PBEsol predicts that Ba2HfO12Sn2Zr3 [Cm, monoclinic] has an atomic volume of 14.5 A^3/atom.

PET-MAD-S 1.6 (machine-learned potential) gives Hg2SeTe [Pmc21, orthorhombic] an atomic volume of 32.6 A^3/atom.

PBEsol gives CCaFKO3 [P-6m2, hexagonal] an atomic volume of 14.3 A^3/atom. Experiment gives it a volume of 14.32 Å³/atom (293 K, diffraction).

MACE-MPA-0 (machine-learned potential) predicts that AuCuInSn [P3m1, trigonal] has an atomic volume of 21.3 A^3/atom.

PBEsol gives Na6Sn2Zn [C2/m, monoclinic] an atomic volume of 27.5 A^3/atom. In experiments on Na6Sn2Zn (C2/m), the volume is 28.26 Å³/atom (293 K, diffraction).

rigid-ion Morse (force field) gives GeO4Si [P21/c, monoclinic] an atomic volume of 8.9 A^3/atom.

PBE+D3(BJ) gives Mo3O8W [P-6m2, hexagonal] an atomic volume of 11.5 A^3/atom.

SevenNet-0 (machine-learned potential) predicts that AsO8PV2 [Amm2, orthorhombic] has an atomic volume of 11.9 A^3/atom.